Calculated properties

At the r²SCAN level, CuAu-ordered AlGaAs2 (P-4m2) shows a volume of 23 Å³ per atom.
According to GGA-PBE, zinc-blende cadmium(II) selenide (F-43m) has a volume of 30 Å³ per atom. Measurements on CdSe (P63mc) find a volume of 28.05 Å³/atom (diffraction).